Simulation summary

Task: estimate the r2SCAN+rVV10 result for La₂SbBr₂ (space group #164).
Answer: density 5.36 g/cc, energy above the convex hull of competing phases 11 meV atom⁻¹, cohesive energy (E_coh) 4.71 eV atom⁻¹ and total DOS at the Fermi energy 0.38 per eV per atom

Task: estimate the DFT (r2SCAN) result for CdZn(SeCN)₄ (space group #82).
Answer: volume 22.1 Å³ per atom
When CdZn(SeCN)4 (I-4) is measured, the volume is 21.24 Å³/atom (291 K, diffraction).

Task: estimate the r2SCAN+U result for ZnFe₆O₇ (space group #174).
Answer: largest site-resolved magnetic moment 3.31 μ_B, saturation magnetisation μ_0M_s 0.00 T and energetic preference for ferromagnetism over the lowest-lying alternative ordering -50 meV per magnetic atom

Task: estimate the rev-vdW-DF2 result for PbGeBr2Cl2 (space group P21/m).
Answer: calculated smallest direct band-gap energy Eg,dir 2.47 eV

Task: estimate the hybrid DFT (HSE06) result for NaBC4O8 (space group Cmcm).
Answer: calculated E_gap 5.41 eV

Task: estimate the rev-vdW-DF2 result for GaGe2Br4F3 (space group P-6m2).
Answer: volume 24.4 Å³ per atom

Q: What does PBEsol, Reuss's bound at 300 K give for HfZr (space group #187)?
A: The Reuss lower bound on the bulk modulus at T = 300 K from GGA-PBEsol is 104 GPa.

Task: estimate the r2SCAN+rVV10 result for BaPd₂Sb₂ (space group #139).
Answer: formation enthalpy -0.86 eV atom⁻¹